Within DFT (r2SCAN), AuPtTaMg (space group P4mm) (1 + 1 superlattice) is found to have an E_form of -0.5 eV/atom.
Within hybrid DFT (HSE06), LaAu4Ag (space group F-43m) is found to have an E_form of -0.5 eV/atom.
Within WC, SnGaCuAuLa (space group P4/nmm) (1 + 1 superlattice) (remark: doubtful: it includes the strain energy of another functional's geometry) is found to have an E_form of -0.6 eV/atom.
Within hybrid DFT (HSE06), TaNi4Zn (space group F-43m) (remark: doubtful: it includes the strain energy of another functional's geometry) is found to have an E_form of -0.1 eV/atom.
Within MACE-MPA-0 (machine-learned potential), ScPtPdCd (space group I-4m2) is found to have an E_form of -0.8 eV/atom.
B2 MnNi was studied in DFT (PBEsol), where its E_form equals 0.0 eV/atom.
Heusler SnCo2Mn was studied in RPA@PBEsol (remark: doubtful: it includes the strain energy of another functional's geometry), where its E_form equals -0.1 eV/atom. When SnCo2Mn (Fm-3m) is measured, the formation enthalpy is -62.5 kJ/mol (give or take 0.029, at 298 K, by direct synthesis calorimetry).
BaSrCaIn2Sb4 (space group P21/m) (2 + 2 superlattice) was studied in DFT (r2SCAN), where its E_form equals -0.9 eV/atom.